First-principles data

* Cu2GeS4Sr (space group #154), (01-14) face: r²SCAN+rVV10 surface energy 0.75 J/m2
* Mg5Pd3 (space group #140), (001) face: r²SCAN+rVV10 surface energy 1.15 J/m2
* Ba6Ca2O18Ru3Ta (space group #156): HSE06 calculated band gap 2.55 eV
* AlScY (space group #63), (001) face: r²SCAN+rVV10 work function 3.53 eV
* Ca3PbSe4 (space group #47): r²SCAN+rVV10 formation energy -1.90 eV/atom
* chalcostibite copper antimony disulphide: HSE06 volume 21.1 Å³/atom; vs measured: volume 20.70 Å³/atom (diffraction)
* Tb2Pd5Ge2 (space group P4/mmm): r2SCAN formation energy -0.90 eV/atom
* Ca7Mo8O32Zn (space group #1), spin-paired calculation: r²SCANh density 4.42 g/cm³
* Mg8V5O16 (space group P1): r2SCAN largest atomic moment 1.46 μB, magnetisation 0.04 T, lead of parallel spins over the best other order -16 meV per magnetic atom
* InOSc3 (space group #221), element: O, hole: whole: r²SCAN, with a whole hole first inflection of the O K edge with a whole hole 532.1 eV, first peak of the O K edge with a whole hole 532.6 eV, cross-section at the first peak of the O K edge with a whole hole 1.136 Mb, tallest peak of the O K edge with a whole hole 535.5 eV
* Ge4Ni3Zr2 (space group #64): PBEsol volume 14.4 Å³/atom
* ordered BeTe0.5Se0.5 (space group #122), (110) face: r²SCAN+rVV10 semilocal electron affinity 3.24 eV, semilocal ionisation energy 5.69 eV
* La5PSe4 (space group #139), (001) face: RPBE adsorption energy of N by RPBE 0.29 eV
* Cu2SiTe3 (space group #9), (010) face: band alignment (HSE06, as a correction to r²SCAN+rVV10) (remark: a learned potential puts a cut that couldn't be used 0.06 J/m² lower) margin for making hydrogen at pH 7 by HSE06 -0.02 eV, margin for making oxygen at pH 7 by HSE06 -0.34 eV, limiting margin for splitting neutral water by HSE06 at the most stable face -0.34 eV
* Al4MgNi (space group #51), (011) face, spin-paired calculation: r2SCAN work function 3.83 eV
* Ca6ZrO8 (space group Fm-3m): HSE06 calculated band gap 5.76 eV